Simulation summary

Calculations on Ta2GeSn (P-6m2) with GGA-PBEsol yield a volume per atom of 26.5 Å^3/atom.

Calculations on Cu2Zr3Hf (P2/m) (+1.5% shear strain between [001] and [010]) with GGA-PBE yield a density of states N(E) averaged over approximately E_F ± 0.4 eV of 0.688 states/eV per atom, an energy relative to the unstrained structure of 0.810 meV per atom and a shearing stress of 0.920 GPa.

With GGA-PBE, we obtain for Cu3Au-type Pt3V (-1% biaxial strain in the (111) plane) a density of states N(E) averaged over approximately E_F ± 0.2 eV of 1.109 states/eV per atom, a spin polarization near E_F of 72.50 %, a largest on-site spin moment of 1.430 μB, an energy relative to the unstrained structure of 4.615 meV per atom and a mean in-plane stress (negative in compression) of -4.950 GPa. In experiments on unstrained Pt3V (phase not stated), the ordered moment is 1 μB (for V, 1.7 K, atomically ordered).

With DFT-LDA, we obtain for BP (P63/mmc) (+1% uniaxial strain along [1-100], other dimensions held) an energy relative to the unstrained structure of 1.931 meV per atom and a uniaxial stress (+ tensile, − compressive) of 4.214 GPa.

With GGA-PBE, we obtain for FeCdMg6O8 (P4/mmm) (-0.5% biaxial strain in the (001) plane) an ε_⊥ (normal to the (001) plane) of 0.460 %.

Calculations on anatase-type SnO2 (I41/amd) (-3% biaxial strain in the (100) plane) with HSE06@PBE yield a calculated band-gap energy of 3.65 eV. As measured, SnO2 (P42/mnm) has a band gap of 3.5 eV (n-type electrode).

Calculations on MnNaO2 (P-1) with GGA-PBEsol yield a volume per atom of 10.7 Å^3/atom. As measured, MnNaO2 (C2/m) has a volume of 10.70 Å³/atom (diffraction).

With GGA-PBEsol, we obtain for a sheet of ReWS4 (-1% uniaxial strain along a shortest lattice vector) a density of states N(E) averaged over approximately E_F ± 0.2 eV of 0.452 states/eV per atom, an energy relative to the unstrained structure of 0.974 meV per atom and a 2D uniaxial stress σ (positive in tension) of -1.055 N/m.

With GGA-PBEsol, we obtain for MoNbCN (P3m1) (+1% uniaxial strain along [1-100]) a lattice parameter a of 2.924 angstrom, a length of lattice vector c of 5.738 angstrom, a calculated density of 8.456 g/cc, a ⟨d_NN⟩ of 2.191 angstrom, a min. Nb–1NN distance of 2.216 angstrom and a first-shell Nb bond distance (max.) of 2.249 angstrom.

With r²SCAN, we obtain for YRbOSe (Pmm2) a volume per atom of 30.3 Å^3/atom.

Calculations on VNdO3 (Pm-3m) with GGA-PBEsol yield a density of states N(E) averaged over approximately E_F ± 0.2 eV of 1.518 states/eV per atom, a spin polarization near E_F of 73.94 % and a largest on-site spin moment of 3.169 μB.

With r²SCAN, we obtain for Al3Zr3C5 (P63/mmc) a volume per atom of 12.2 Å^3/atom.